Computed values

| compound | symmetry | system | method | remark | net magnetic moment [μB/atom] | experimental value |
|---|---|---|---|---|---|---|
| TiVPtS6 | Cm | -2% biaxial strain in the (010) plane | r2SCAN+rVV10 | - | 0.11 | - |
| IrMoNbRu | F-43m | - | WC | doubtful: the smearing may have much effect on the result | 0.00 | - |
| U4ReOsAl6 | P-3m1 | +3% uniaxial strain along [0001] | LDA | - | 0.54 | - |
| Ba3Fe2O9Pb | P-3m1 | - | M06-SX | not the ground state | 0.53 | - |
| Fe9Al8In4 | P1 | - | HSE | - | 0.97 | - |
| Fe5Ni6Pd | Cmmm | -4.5% uniaxial strain along [100] | r²SCAN | - | 1.56 | - |
| Mn2FePb3 | Cmmm | on the lattice of Mn2FeSn3 | GGA-PBEsol | - | 0.99 | - |
| CoY3Zn2 | P4/mmm | - | r²SCAN | - | 0.09 | - |
| C2Mn6O | P42/mnm | - | r²SCAN | - | 1.99 | - |
| CFe2SnW | P4/mmm | +1% biaxial strain in the (001) plane | LDA | - | 0.62 | - |
| Co2Hf2InIr2Zn | P-4m2 | - | GGA-PBEsol | - | 0.14 | - |
| ordered Co3Al0.5Ga0.5 | P4/mmm | - | GGA-PBEsol | - | 0.90 | - |
| C2CuK2O6 | Fdd2 | at 3 GPa | GGA-PBEsol | - | 0.09 | - |
| LaCeCu2Si2 | P-3m1 | - | optB86b-vdW+U | - | 0.15 | - |
| pentavanadium octasulfide (V5S8) | C2/m | - | r²SCAN | - | 0.69 | - |
| Cu3F8Te | C222 | - | r2SCAN-L | - | 0.08 | - |
| FeIr6W | P4/mmm | - | HISS | - | 0.00 | - |
| BaCoPb3Sr | Fddd | - | GGA-PBE | - | 0.00 | - |
| Y3MnAl3SiGe | P-6 | spins alternating (10-10) planes | HSE | - | 0.00 | - |
| BiGd4O4Sb | P4/mmm | - | r²SCAN | - | 2.80 | - |
| CrFe4V5 | P4/mmm | - | TM | doubtful | 0.23 | - |
| NiC2N2SeS | Cm | spins 120° spiral | LDA+U | - | 0.00 | - |
| FePb2Rh4Zn | P4/mmm | - | HSE12 | - | 0.49 | - |
| CoFeNiPt | P2/m | +2% biaxial strain in the (100) plane | vdW-DF-C09 | - | 1.36 | unstrained Fe0.25Co0.25Ni0.25Pt0.25 (alloy, Fm-3m): saturation moment per atom = 1.456 μB (50 K, isothermal magnetization curve) |